Simulation summary

Formula, Symmetry, Case, experiment, Method, Remark, Result
Zn6S3Se2Te, P3m1, -, -, HISS, -, conduction-band effective mass 0.19 m0
Cu3 Sn1, "I4/mmm, no. 139", -, "Cu3 Sn1 (Cmcm): volume 14.28 Å³/atom (293 K, diffraction)", PET-MAD-S 1.6 (machine-learned potential), -, average volume per atom 14 Å3/atom
Pd1 Pt7, "Fm-3m, no. 225", -, -, TM, -, formation enthalpy 0.0 eV atom⁻¹
Bi1 Cs2 P1 Sr2, "P4mm, no. 99", +3% (100) biaxial strain, -, DFT-PBEsol, doubtful, average high-frequency dielectric constant 6.699; mean long-wavelength refractive index 2.588
Co2 Hf1 Si2, "I4/mmm, no. 139", -, -, DFT-PBEsol, -, ρ × λ parallel to the c axis 8.123 10⁻¹⁶ Ω m²
Mg6IrRh2Cu3, C2/m, -, -, DFT-HSE06, -, DOS within ~0.4 eV of EF 0.269 states/eV per atom
ZrTiSi, I4/mmm, -1.2% biaxial strain in the (001) plane, -, DFT (LDA), -, DOS within ~0.2 eV of EF 0.769 states/eV per atom; total energy per atom referenced to zero strain 4.715 meV per atom; average in-plane stress (σxx + σyy)/2 (tensile > 0) -3.854 GPa
Cs4AgI3, Cmmm, -, -, vdW-DF3-opt1, -, calculated Eg 2.3 eV